DFT results

DFT-PBEsol run on BiSbTe3, ultrathin sheet finished: theoretical VBM–CBM gap = 0.74 eV
DFT (r2SCAN) run on ZrNbN2 in P4/mmm, -4.5% biaxial strain in the (001) plane, other dimensions held finished: density of electronic states g(E) within roughly 0.2 eV on either side of the Fermi level = 0.343 states/eV per atom, average vF = 9.902 10⁵ m/s
Tersoff (force field) run on zinc-blende Si0.5Ge0.5 (remark: without LO-TO splitting) finished: highest-frequency Γ mode without LO–TO splitting = 447 cm⁻¹ [measured: Si0.5Ge0.5 (diamond-type random alloy, Fd-3m): highest zone-centre phonon = 490 cm⁻¹ (film, 300 K, Raman scattering)]
PET-OMat-S (machine-learned potential) run on orthorhombic W2Ir3Co3 in Amm2 finished: frequency of the lowest Γ-point optical mode (negative values denote imaginary frequencies) = 96.16 cm⁻¹
PET-OMAD-S (machine-learned potential) run on trigonal B2AsSb in P3m1, -0.8% biaxial strain parallel to (0001) (remark: without LO-TO splitting) finished: highest-frequency Γ mode without LO–TO splitting = 656 cm⁻¹
GLLB-SC run on monoclinic PdBr2 (palladium bromide) in C2/c finished: electron effective mass = 0.61 m₀
optB88-vdW run on orthorhombic HfMoP2 in Imm2 finished: electronic DOS g(EF) = 0.146 states/eV per atom
PW91 run on CuZn in R-3m finished: density of electronic states g(E) within roughly 0.2 eV on either side of the Fermi level = 0.268 states/eV per atom
DFT-PBE run on orthorhombic Sc2YAl3O9 in Cmmm finished: volume = 9.9 Å^3/atom
EAM (force field) run on rhombohedral Ni3Fe in R-3m, -3.6% axial strain in the [0001] direction finished: energy difference ΔE with respect to the unstrained lattice = 13.54 meV/atom, applied uniaxial stress (σ > 0 for tension) = -10.94 GPa
rev-vdW-DF2 run on Sn2SbS2Br3 in Cmc21, on the lattice of Sn2SbS2I3 finished: mean NN distance = 2.707 Å, average of the 2 shortest interatomic distances from the Br site = 2.931 Å
SevenNet-l3i5+D3(BJ) (machine-learned potential) run on HfTi3O8 in Cmmm, +1.5% biaxial strain in the (100) plane finished: energy difference ΔE with respect to the unstrained lattice = 8.248 meV/atom, direction-averaged in-plane stress σip (positive for tension) = 7.753 GPa
MACE-MPA-0+D3(BJ) (machine-learned potential) run on rhombohedral ScIn2AlO6 in R3, -1.2% biaxial strain parallel to (0001) finished: energy difference ΔE with respect to the unstrained lattice = 3.827 meV/atom, direction-averaged in-plane stress σip (positive for tension) = -4.520 GPa
rSCAN run on cubic TlNaTiF6 in F-43m, fixed KNaTiF6 cell finished: theoretical min. direct gap = 3.815 eV
DFT-PBE run on NiSb2Te4, sheet, +1% biaxial strain in its plane finished: density of electronic states g(E) within roughly 0.2 eV on either side of the Fermi level = 0.838 states/eV per atom, energy difference ΔE with respect to the unstrained lattice = 1.498 meV/atom, mean in-plane 2D stress (positive = tensile) = 1.023 N/m
PET-OMat-S (machine-learned potential) run on rhombohedral AgCrS2 (silver chromium disulfide) in R3m, +1% biaxial strain parallel to (0001) finished: volume = 18.7 Å^3/atom [measured: unstrained AgCrS2 (R3m): volume = 17.93 Å³/atom (4 K, diffraction)]
DFT-PBEsol run on orthorhombic Pb2BiTaO6 in Amm2 finished: electron effective mass = 0.52 m₀
DFT-PBEsol run on orthorhombic MgCl2 (magnesium dichloride) in Ibam finished: electron effective mass = 0.40 m₀
DFT-PBEsol run on monoclinic ordered In1.5Ga1.5N2As in Cm, +3% biaxial strain parallel to (001) finished: lattice parameter a = 13.86 Å, b-axis length = 3.643 Å, unit-cell edge length c = 8.557 Å, ρ = 6.028 g/cm^3, mean NN distance = 2.074 Å, shortest Ga–neighbor distance in the first coordination shell = 1.917 Å
WC run on trigonal Ge3N4 (germanium(IV) nitride) in P31c, +1% biaxial strain in (0001), no Poisson relaxation finished: theoretical min. direct gap = 2.286 eV
DFT-PBE run on rhombohedral NaPO3 (sodium metaphosphate) in R-3c finished: theoretical min. direct gap = 1.269 eV
DFT-PBEsol run on Fe2Co3Ni3 in P-4m2, -1.6% biaxial strain in the (001) plane finished: lattice parameter a = 3.449 Å, unit-cell edge length c = 7.017 Å, ρ = 9.242 g/cm^3, mean NN distance = 2.439 Å, shortest Co–neighbor distance in the first coordination shell = 2.439 Å, maximum distance from Co to its first-shell neighbors = 2.467 Å
rev-vdW-DF2 run on cubic perovskite BaMoO3 in Pm-3m, +2% biaxial strain in the (110) plane, other dimensions held (remark: doubtful: the k-mesh, or the interpolation on it, may be too coarse) finished: density of electronic states g(E) within roughly 0.2 eV on either side of the Fermi level = 0.421 states/eV per atom
revPBE run on CrMoC2 in P4/mmm, on the lattice of CrTaC2 finished: density of electronic states g(E) within roughly 0.2 eV on either side of the Fermi level = 0.458 states/eV per atom, average vF = 3.907 10⁵ m/s, spin polarization around the Fermi energy = -2.70 %, modulus of rigidity (Hill average) = 132.5 GPa, VRH-averaged elastic modulus E = 329.8 GPa, elastic constant C11 = 409.1 GPa